Computed values

Task: estimate the DFT (r2SCAN) result for a (010)-oriented surface of Ge₅Si (Imm2) (6.0 Å thick hydrogen-passivated film).
Answer: electron affinity 3.1 eV

Task: estimate the DFT (PBEsol) result for a two-dimensional (2D) nanosheet of SnTaSeS₃.
Answer: work function 5.4 eV

Q: What does DFT (r2SCAN) give for Zr₇HfN₈ (C2/m)?
A: The lattice constant a is 11.20 Å, the lattice constant b is 6.480 Å, the lattice constant c is 5.607 Å, the density is 8.036 g/cm³, the mean distance to the nearest neighbour is 2.268 Å and the β of the conventional cell is 109.4 °.

Task: estimate the DFT (PBE) result for NiPtPdAu (Cm) (remark: doubtful).
Answer: energy of mixing from Pt2PdAu and Ni2PdAu in the Pmm2 structure -22.69 meV/atom

Q: What does PET-OMat-S (machine-learned potential) give for the (11-20) surface of EuSrAsI (R3m) (8.9 Å film)?
A: The surface energy is 0.6 J/m².

Task: estimate the DFT (PBEsol) result for a neutral vacancy on the Cu sublattice (V_{Cu}) in CuSrSb (P6₃/mmc) (24-atom supercell, referenced to the pure elements).
Answer: defect formation energy 0.3 eV

Task: estimate the rev-vdW-DF2 result for Nb substituting for Mo (site 3 of 3) in Ta3Mo3Al2C4 (P3m1) (11.1% Nb).
Answer: density of states within about 0.4 eV of the Fermi level 0.421 states/eV per atom

Q: What does PET-OMAD-S (machine-learned potential) give for Cd₂SSe (Pmn2₁)?
A: The energy of formation is -0.6 eV per atom.

Task: estimate the DFT (r2SCAN) result for a (11-20)-oriented surface of GaInNAs (R3m) (slab thickness = 7.6 Å).
Answer: ionization potential 5.3 eV

Task: estimate the DFT (PBE) result for TiSiC₂ (R3m).
Answer: bulk modulus 180 GPa

Q: What does DFT (PBEsol) give for TiTa₃C₄ (Pm-3m)?
A: The density of states within about 0.4 eV of the Fermi level is 0.301 states/eV per atom.

Q: What does DFT (PBE) give for the (11-20) surface of layered LiCoO2 (R-3m) (7.1 Å film)?
A: The surface energy is 2.1 J/m².

Task: estimate the PBE+U result for a sheet of SnCuO2 (P4mm) (3 layers).
Answer: computed band gap 0.0 eV

Q: What does LAK give for a (010)-oriented surface of demicheleite-(I) (bismuth sulfide iodide) (Pnma) (slab thickness = 4.2 Å)?
A: The electron affinity is 3.9 eV.
As measured, BiSI (Pnma) has an electron affinity of 4.3 eV (film, nanostructure, UPS ionisation energy minus optical gap).

Q: What does DFT (LDA) give for a (001)-oriented surface of β-elemental tin (I4₁/amd) (slab thickness = 11.1 Å) (remark: doubtful: it includes the strain energy of another functional's geometry)?
A: The surface energy is 0.6 J/m².
In experiments on Sn (I41/amd), the mean surface energy is 0.673 J/m² (at melting point, in vacuum, zero creep).

Q: What does DFT (PBEsol) give for a (11-20)-oriented surface of PdMnTe₂ (P-3m1) (slab thickness = 6.2 Å)?
A: The density of states within about 0.2 eV of the Fermi level is 0.514 states/eV per atom, the spin polarisation near the Fermi level is 26.94 % and the largest spin moment on one atom is 3.487 μB.